We ran PBEsol on Co7Ag (space group Fmm2) and found that its unit-cell parameter a is 5.014 Å, its unit-cell parameter b is 8.120 Å, its lattice parameter c is 8.744 Å, its density is 9.709 g/cm^3 and its mean nearest-neighbour distance is 2.445 Å.

As measured, unstrained MnAl3 (phase not stated) has a density of 3.896 g/cm³ (X-ray). We ran PBEsol on MnAl3 (space group P42/mnm) (-0.8% biaxial strain in the (001) plane) and found that its unit-cell parameter a is 6.149 Å, its lattice parameter c is 6.679 Å, its density is 3.574 g/cm^3, its mean nearest-neighbour distance is 2.397 Å, its shortest Mn–X distance (X in the first shell) is 2.382 Å and its longest Mn–X distance (X = first-shell neighbor) is 2.488 Å.

When Na2IrF6 (space group P-31m) (at 5 GPa) is calculated with r2SCAN, the unit-cell parameter a is 5.297 Å, the lattice parameter c is 4.508 Å, the density is 5.339 g/cm^3, the mean nearest-neighbour distance is 1.993 Å, the shortest F–X distance (X in the first shell) is 1.936 Å and the longest F–X distance (X = first-shell neighbor) is 1.936 Å.

When Ta2NbN3 (space group P-6) (+0.75% biaxial strain in the (0001) plane) is calculated with r2SCAN, the unit-cell parameter a is 5.254 Å, the lattice parameter c is 2.904 Å, the density is 11.88 g/cm^3, the mean nearest-neighbour distance is 2.090 Å, the shortest N–X distance (X in the first shell) is 2.046 Å and the longest N–X distance (X = first-shell neighbor) is 2.190 Å.

When Li2TaO3 (space group C2/m) (Immm order) is calculated with r2SCAN, the unit-cell parameter a is 4.920 Å, the unit-cell parameter b is 9.549 Å, the lattice parameter c is 4.919 Å, the density is 7.375 g/cm^3 and the mean nearest-neighbour distance is 2.011 Å.

When InSnSb (space group R3m) is calculated with r2SCAN, the unit-cell parameter a is 4.286 Å, the lattice parameter c is 33.73 Å, the density is 6.597 g/cm^3 and the mean nearest-neighbour distance is 3.033 Å.

We ran r2SCAN on PtCo3Al4 (space group P4/mmm) (+1.5% uniaxial strain along [110]) and found that its unit-cell parameter a is 2.821 Å, its lattice parameter c is 12.18 Å, its density is 8.221 g/cm^3, its mean nearest-neighbour distance is 2.471 Å, its shortest Pt–X distance (X in the first shell) is 2.667 Å and its longest Pt–X distance (X = first-shell neighbor) is 2.821 Å.

When HgP2 (space group P63/mmc) (+2% biaxial strain in the (0001) plane) is calculated with HSE06+D3, the unit-cell parameter a is 3.312 Å, the lattice parameter c is 14.80 Å, the density is 6.203 g/cm^3, the mean nearest-neighbour distance is 2.608 Å, the shortest Hg–X distance (X in the first shell) is 3.312 Å and the longest Hg–X distance (X = first-shell neighbor) is 3.643 Å.

When NiAgCuAl (space group Pmmm) is calculated with r2SCAN, the unit-cell parameter a is 3.518 Å, the unit-cell parameter b is 3.783 Å, the lattice parameter c is 3.952 Å, the density is 8.117 g/cm^3, the mean nearest-neighbour distance is 2.583 Å and the shortest Ni–X distance (X in the first shell) is 2.583 Å.

When Ti2Ag3 (space group I4/mmm) (at 15 GPa) is calculated with r2SCAN, the unit-cell parameter a is 3.289 Å, the lattice parameter c is 14.37 Å, the density is 8.959 g/cm^3, the mean nearest-neighbour distance is 2.733 Å, the shortest Ag–X distance (X in the first shell) is 2.733 Å and the longest Ag–X distance (X = first-shell neighbor) is 2.878 Å.

We ran PBEsol on CuCoCl3I (space group P1) and found that its unit-cell parameter a is 5.578 Å, its unit-cell parameter b is 5.795 Å, its lattice parameter c is 6.245 Å, its density is 3.642 g/cm^3 and its mean nearest-neighbour distance is 2.242 Å.

We ran PBEsol on CeCoSb2 (space group P4/nmm) and found that its unit-cell parameter a is 4.315 Å, its lattice parameter c is 9.361 Å, its density is 8.434 g/cm^3, its mean nearest-neighbour distance is 2.803 Å, its shortest Co–X distance (X in the first shell) is 2.548 Å and its longest Co–X distance (X = first-shell neighbor) is 2.548 Å.

When unstrained CeCoSi (tetragonal CeFeSi type, P4/nmm) is measured, a = 4.054, c = 6.978 Å (powder X-ray diffraction). When CeCoSi (space group P4/nmm) (+0.75% uniaxial strain along [001]) is calculated with PBEsol, the unit-cell parameter a is 3.941 Å, the lattice parameter c is 6.735 Å, the density is 7.211 g/cm^3, the mean nearest-neighbour distance is 2.520 Å, the shortest Si–X distance (X in the first shell) is 2.306 Å and the longest Si–X distance (X = first-shell neighbor) is 2.306 Å.

When TaPd7 (space group I4/mmm) is calculated with PBEsol, the unit-cell parameter a is 3.919 Å, the lattice parameter c is 15.38 Å, the density is 13.02 g/cm^3 and the mean nearest-neighbour distance is 2.723 Å.

When ZrHfSe2Te2 (space group P2/m) (-1.5% uniaxial strain along [100]) is calculated with r²SCAN+rVV10, the unit-cell parameter a is 6.492 Å, the unit-cell parameter b is 3.882 Å, the lattice parameter c is 6.694 Å, the density is 6.729 g/cm^3, the mean nearest-neighbour distance is 2.744 Å and the shortest Zr–X distance (X in the first shell) is 2.702 Å.

When bromoform (CHBr3) (space group P63) (at 8 GPa) is calculated with HSE06+D3, the unit-cell parameter a is 5.785 Å, the lattice parameter c is 6.086 Å, the density is 4.758 g/cm^3, the mean nearest-neighbour distance is 1.569 Å, the shortest C–X distance (X in the first shell) is 1.079 Å and the longest C–X distance (X = first-shell neighbor) is 1.079 Å.

We ran r2SCAN on Cu6Sn (space group R-3m) (+1.5% biaxial strain in the (10-10) plane) and found that its unit-cell parameter a is 4.112 Å, its lattice parameter c is 18.46 Å, its density is 9.067 g/cm^3, its mean nearest-neighbour distance is 2.472 Å, its shortest Sn–X distance (X in the first shell) is 2.621 Å and its longest Sn–X distance (X = first-shell neighbor) is 2.655 Å.

Measurements on CuInS2 (I-42d) find a = 5.52 Å (298 K) and a density of 4.75 g/cm³ (chalcopyrite). We ran r2SCAN on roquesite (CuInS2) and found that its unit-cell parameter a is 5.521 Å, its lattice parameter c is 11.13 Å, its density is 4.748 g/cm^3 and its mean nearest-neighbour distance is 2.356 Å.

Measurements on Ti2Cu3 (I4/mmm) find a = 3.13, c = 13.95 Å. We ran PBEsol on Ti2Cu3 (space group I4/mmm) and found that its unit-cell parameter a is 3.091 Å, its lattice parameter c is 14.00 Å, its density is 7.114 g/cm^3, its mean nearest-neighbour distance is 2.573 Å, its shortest Cu–X distance (X in the first shell) is 2.515 Å and its longest Cu–X distance (X = first-shell neighbor) is 3.091 Å.

When CeCoNiAs2 (space group P4/nmm) is calculated with r2SCAN, the unit-cell parameter a is 4.171 Å, the lattice parameter c is 9.169 Å, the density is 8.485 g/cm^3, the mean nearest-neighbour distance is 2.498 Å, the shortest Ce–X distance (X in the first shell) is 3.089 Å and the longest Ce–X distance (X = first-shell neighbor) is 3.503 Å.

We ran HSE06 on CsKCu2C4 (space group P4/mmm) (+1.5% biaxial strain in the (001) plane) and found that its unit-cell parameter a is 4.708 Å, its lattice parameter c is 19.82 Å, its density is 2.625 g/cm^3, its mean nearest-neighbour distance is 1.932 Å, its shortest Cs–X distance (X in the first shell) is 3.386 Å and its longest Cs–X distance (X = first-shell neighbor) is 3.387 Å.

When YMn2SnSi (space group I4mm) (+1% uniaxial strain along [110]) is calculated with PBEsol, the unit-cell parameter a is 3.957 Å, the lattice parameter c is 11.15 Å, the density is 6.574 g/cm^3, the mean nearest-neighbour distance is 2.525 Å, the shortest Si–X distance (X in the first shell) is 2.337 Å and the longest Si–X distance (X = first-shell neighbor) is 2.337 Å.

We ran r²SCAN+rVV10 on AlBN2 (space group Aem2) and found that its unit-cell parameter a is 5.783 Å, its unit-cell parameter b is 5.923 Å, its lattice parameter c is 4.712 Å, its density is 2.708 g/cm^3 and its mean nearest-neighbour distance is 1.546 Å.

We ran HSE06 on BaCaCdSb2 (space group Cmc21) (+2% uniaxial strain along [100]) and found that its unit-cell parameter a is 4.853 Å, its unit-cell parameter b is 18.64 Å, its lattice parameter c is 7.449 Å, its density is 5.256 g/cm^3, its mean nearest-neighbour distance is 3.087 Å and its shortest Ca–X distance (X in the first shell) is 3.180 Å.